Task: estimate the rSCAN result for calcium fluoride (space group Fm-3m, #225) (remark: doubtful; without LO-TO splitting).
Answer: highest zone-center phonon 335 cm-1
Measurements on it find a highest zone-centre phonon of 323 cm⁻¹ (fluorite, single crystal, 300 K, Raman spectroscopy).

Q: What does PBEsol give for Ti2SiGe (space group C2/m, #12) (-2.4% biaxial strain parallel to (010))?
A: The longest distance from Ge to its first shell of neighbours is 2.987 Å and the strain normal to the (010) plane is 2.421 %.

Q: What does r2SCAN give for cubic thoria?
A: The lowest optical phonon at the zone centre (negative if imaginary) is 269.6 cm⁻¹, the mean electronic relative permittivity is 4.509, the long-wavelength refractive index (mean over directions) is 2.123 and the birefringence (extraordinary less ordinary index) is 0.000.
Measurements on it find an electronic permittivity of 4.7 (295 K, infrared ellipsometry) and a refractive index of 2.2 (thorianite, at 589 nm).

Q: What does PBE give for SrPbHf2O6 (space group Pmm2, #25) (+1.5% biaxial strain parallel to (001)) (remark: doubtful)?
A: The energy relative to the unstrained cell is 5.549 meV/atom.

Q: What does PBEsol give for WMo4 (space group Fmmm, #69) ([001], [010] shear strain component = +1.8%)?
A: The mean distance to the nearest neighbour is 2.712 Å, the shortest distance from W to its first shell of neighbours is 2.718 Å and the longest distance from W to its first shell of neighbours is 2.723 Å.

Task: estimate the PBE result for YGa4AlN6 (space group Cm, #8).
Answer: formation energy -0.7 eV/atom

Q: What does HSE06@PBE give for SnGe3Si2N8 (space group Pm, #6)?
A: The calculated smallest direct gap is 3.385 eV.

Task: estimate the r2SCAN result for ZrTi3O8 (space group Cm, #8) (at p = 20 GPa).
Answer: volume 10 Å³/atom